Simulation summary

When cubic BAs (F4̄3m, no. 216) (+1.2% uniaxial strain along [111]) is calculated with PET-MAD-S 1.6 (machine-learned potential) (remark: without LO-TO splitting), the highest zone-center phonon frequency is 674 cm⁻¹. As measured, unstrained BAs (zinc blende, F-43m) has a highest zone-centre phonon of 697.7 cm⁻¹ (single crystal, Raman spectroscopy).
We ran DFT (PBEsol) on B1 ZrN (at 16 GPa) (remark: doubtful) and found that its resistivity at 300 K is 9.0 μΩ cm. In experiments on ZrN (cubic (A1), Fm-3m) at ambient pressure, the resistivity is 13.6 μΩ cm.
We ran DFT (PBEsol) on tetragonal PdO (at 10 GPa) and found that its volume is 11.7 Å³ per atom. When PdO (P42/mmc) at ambient pressure is measured, the volume is 12.23 Å³/atom (diffraction).
When CdMgS₂ (P4̄m2, no. 115) (+2% biaxial strain in the (001) plane) is calculated with PBEsol+D3, the volume is 23.1 Å³ per atom.